Computed values

1. Cd2Zn3Se3Te2 (R3m), at 1 GPa: HSE06 hybrid DFT calculated minimum direct band gap 0.855 eV
2. BaRhO6I (P312), at 5 GPa: HSE06 hybrid DFT (remark: doubtful: two programs disagree under PBEsol) calculated band gap 3.85 eV
3. Sr3Au2Sn3Pb (P-1), P1 order with 0% unlike pairs: r2SCAN meta-GGA (remark: doubtful: the cells may differ in a second way, such as a distortion that only some of them made, so their differences needn't come from the stated change) DOS near E$_F$ (about ±0.4 eV) 0.383 states/eV per atom, E$_{rel}$ (reference: Cm ordering, 33% unlike pairs) 4.551 meV atom⁻¹
4. Ca$_2$CdPBi (#36), -2.25% uniaxial deformation along [100]: evGW@r²SCAN calculated band gap 0.99 eV
5. BaCdO$_2$ (#123): HISS C$_{44}$ 50.82 GPa, ν$_H$ 0.293, longitudinal wave velocity of the polycrystalline aggregate 4.938 km/s, isotropic aggregate V$_S$ 2.673 km/s, elastic-constant Debye temperature T$_D$ 344.6 K
6. Ba$_6$Zn$_2$HgIn$_3$ (#71), [010], [100] shear strain component = +2.25%: r²SCAN+SOC DOS near E$_F$ (about ±0.4 eV) 0.744 states/eV per atom
7. S (Pm-3m): HISS (remark: doubtful) average electron speed at the Fermi level 18.46 10⁵ m/s
8. NbCo$_3$Si$_2$ (#123): DFT (PBEsol) volume per atom 11.4 Å3/atom
9. Sr$_2$Cu$_2$O$_5$ (#55), -2.4% uniaxial deformation along [100]: r2SCAN meta-GGA longest Cu–neighbour distance in the first coordination sphere 2.065 angstrom, average transverse strain 0.666 %
10. CoPt$_3$Ni$_4$ (#123): EAM (force field) G$_{VRH}$ 54.40 GPa, Young's modulus (Voigt–Reuss–Hill average) 149.2 GPa, C$_{11}$ 281.5 GPa, C$_{12}$ 139.4 GPa, C$_{13}$ 177.4 GPa, C$_{33}$ 204.0 GPa
11. CaZrN$_2$ (#166): HSE06 hybrid DFT C$_{33}$ 358.5 GPa, C$_{44}$ 115.7 GPa, ν$_H$ 0.197, longitudinal wave velocity of the polycrystalline aggregate 8.445 km/s, isotropic aggregate V$_S$ 5.191 km/s, elastic-constant Debye temperature T$_D$ 722.0 K
12. KAg$_3$HgC$_6$N$_6$ (#149): GW (G0W0 from HSE06) calculated band gap 5.19 eV
13. TaTiSi (#129): DFT (PBEsol) DOS near E$_F$ (about ±0.2 eV) 0.545 states/eV per atom
14. Au$_4$Cu$_3$ (#139): PET-MAD-S 1.6 (machine-learned potential) (remark: doubtful: it relaxed to a cell whose proportions differ from the given one's by over 8%) bulk modulus 125 GPa
15. TiNb$_{11}$ (#71), under 4 GPa: r2SCAN meta-GGA lattice parameter a 4.627 angstrom, lattice parameter b 9.268 angstrom, unit-cell edge length c 9.795 angstrom, density 8.458 g/cc, mean nearest-neighbour (NN) spacing 2.810 angstrom, min. Ti–1NN distance 2.842 angstrom
16. InBr (Cmcm), -1.5% biaxial strain in the (010) plane: HSEsol calculated minimum direct band gap 1.379 eV; vs experiment: unstrained InBr (Cmcm): smallest direct gap 2.33 eV (2 K, polarised reflection)
17. Au$_4$MnNiGe$_2$S$_8$ (#38): TM magnetization M 0.32 Bohr magnetons per atom
18. C$_8$H$_6$S$_2$ (#14), [001], [010] shear strain component = +1.2%: CAM-B3LYP calculated band gap 6.21 eV
19. HfTi3CrC5 (R3m), -1.5% biaxial strain in the (0001) plane: r2SCAN meta-GGA volume per atom 10.0 Å3/atom
20. Mg$_2$Cd$_2$SSe$_2$Te (#38): r2SCAN meta-GGA formation energy per atom -1.03 eV per atom
21. GeSnS$_2$Te$_2$ (#164): vdW-DF-C09 formation energy per atom -0.23 eV per atom
22. Ag2ZnSiO4 (I-4): SevenNet-0 (machine-learned potential) formation energy per atom -1.45 eV per atom
23. K2NiF4-type La$_2$NiO$_4$: MACE-MPA-0 (machine-learned potential) (remark: not the ground state) volume per atom 13.6 Å3/atom; vs experiment: volume 13.52 Å³/atom (diffraction)
24. Cd$_3$MgS$_2$Te$_2$ (#160): r2SCAN meta-GGA elastic-constant Debye temperature T$_D$ 194.1 K